Within LC-ωPBE, the point defect Au_Hg in K2HgSnSe4 [I-42m] (sublattice concentration 1/4) is found to have a calculated largest energy gap near the Fermi level of 3.375 eV, a calculated electronic gap between occupied and empty levels of 0.000 eV, a total spin moment per cell of 1 μB and a maximum site-projected spin moment of 0.215 μB. Measurements on undoped K2HgSnSe4 (tetragonal) find a band gap of 2.01 eV.
Within DFT (PBEsol), TiGeSi2O8 [Pm] is found to have a calculated largest energy gap near the Fermi level of 1.349 eV and a calculated electronic gap between occupied and empty levels of 1.349 eV.
Within hybrid DFT (HSE06), a neutral Sc vacancy in ScAuO3 [Cmmm] (30-atom cell) (remark: doubtful) is found to have a calculated largest energy gap near the Fermi level of 0.673 eV.
Ga4B3P7 [Cm] was studied in hybrid DFT (HSE06), where its calculated largest energy gap near the Fermi level equals 1.348 eV and its calculated electronic gap between occupied and empty levels equals 1.348 eV.
Within GW (G₀W₀@r2SCAN), the neutral point defect V_Cu in gillardite (H6Cu3NiO6Cl2) (calculated in a cell of 36 atoms) (remark: doubtful) is found to have a calculated largest energy gap near the Fermi level of 2.102 eV and a calculated electronic gap between occupied and empty levels of 2.102 eV.
Within hybrid DFT (HSE06), P substituting for Al in chalcopyrite AgAlSe2 [I-42d] (1 in 8) is found to have a calculated largest energy gap near the Fermi level of 1.555 eV and a calculated electronic gap between occupied and empty levels of 1.555 eV. In experiments on undoped AgAlSe2 (I-42d), the band gap is 2.7 eV (powder, diffuse reflectance).
Within hybrid DFT (HSE06), the neutral point defect V_Ge (next to 1 Ge and 3 Si) in SiGe [Amm2] (+1.5% biaxial strain in the (10-10) plane, 32-atom supercell) (remark: doubtful: the cell, or its vacuum, may be too small for this result) is found to have a calculated largest energy gap near the Fermi level of 0.962 eV and a calculated electronic gap between occupied and empty levels of 0.962 eV. When Si0.5Ge0.5 (alloy, amorphous) is measured, the optical gap is 1.45 eV (film, hydrogenated a-Si,Ge:H, about 50 at.% Ge, glow discharge, Tauc plot).
KCuSe [P63/mmc] was studied in hybrid DFT (HSE06), where its calculated largest energy gap near the Fermi level equals 1.366 eV and its calculated electronic gap between occupied and empty levels equals 1.366 eV.
Te substituting for Se (site 2 of 2) in Cu2Al2SSe3 [C2] (1 in 18) was studied in DFT (r2SCAN), where its calculated largest energy gap near the Fermi level equals 1.637 eV and its calculated electronic gap between occupied and empty levels equals 1.637 eV.
Cd3Hg2Se2Te3 [Cm] was studied in hybrid DFT (HSE06), where its calculated largest energy gap near the Fermi level equals 0.693 eV and its calculated electronic gap between occupied and empty levels equals 0.693 eV.
Bi6As2SbS11 [P1] (far configuration) was studied in hybrid DFT (HSE06) (remark: doubtful: the cells may differ in a second way, such as a distortion that only some of them made, so their differences needn't come from the stated change), where its calculated largest energy gap near the Fermi level equals 1.110 eV and its calculated electronic gap between occupied and empty levels equals 1.110 eV.
Within DSH, SnC2O4 [C2/c] is found to have a calculated largest energy gap near the Fermi level of 5.280 eV and a calculated electronic gap between occupied and empty levels of 5.280 eV.
Within r2SCAN+D3(BJ)-ATM, Ba substituting for Na in NaC [Immm] (1 in 16) (remark: doubtful: the moment doesn't fit the electron count, so bands are partly filled on this k-mesh) is found to have a calculated largest energy gap near the Fermi level of 3.286 eV and a calculated electronic gap between occupied and empty levels of 0.000 eV.
Within mTASK, the point defect Cr_Zr in scheelite-type zirconium silicate (sublattice concentration 1/8) is found to have a calculated largest energy gap near the Fermi level of 1.579 eV and a calculated electronic gap between occupied and empty levels of 0.178 eV. As measured, undoped ZrSiO4 (amorphous) has a band gap of 6.0 eV.
Within hybrid DFT (HSE06), Al4P3As [Amm2] is found to have a calculated largest energy gap near the Fermi level of 2.067 eV and a calculated electronic gap between occupied and empty levels of 2.067 eV.
The point defect Ba_Rb in RbKCa2Sb2 [P4mm] (sublattice concentration 1/4) was studied in hybrid DFT (HSE06) (remark: doubtful), where its calculated largest energy gap near the Fermi level equals 1.895 eV, its total spin moment per cell equals 0.250 μB and its maximum site-projected spin moment equals 0.010 μB.